First-principles data

MgCd3Cu2O6 (P3m1) (+1.6% biaxial strain in the (0001) plane) was studied in PET-OMat-S (machine-learned potential), where its volume per atom equals 14 Å³ per atom.

SnSi3 (Fmm2) was studied in DFT (LDA), where its volume per atom equals 24 Å³ per atom.

Within MACE-MPA-0 (machine-learned potential), In2GaAlO4 (P-3m1) is found to have a volume per atom of 13 Å³ per atom.

In6P5As (Pm) (+1% biaxial strain in the (001) plane) was studied in DFT-PBEsol, where its volume per atom equals 26 Å³ per atom.

Within DFT-PBE, Ge1 O2 (C222_1) is found to have a volume per atom of 17 Å³ per atom. Experiment gives Ge1 O2 (P42/mnm) a volume of 9.20 Å³/atom (diffraction).

Within DFT (LDA), C7 Sn1 (P-43m) is found to have a volume per atom of 8 Å³ per atom.

Within DFT-r2SCAN, Al5 Ga1 N6 (Amm2) is found to have a volume per atom of 10 Å³ per atom.

Within DFT-PBE, Mo1 O6 Te1 (Pmm2) is found to have a volume per atom of 14 Å³ per atom.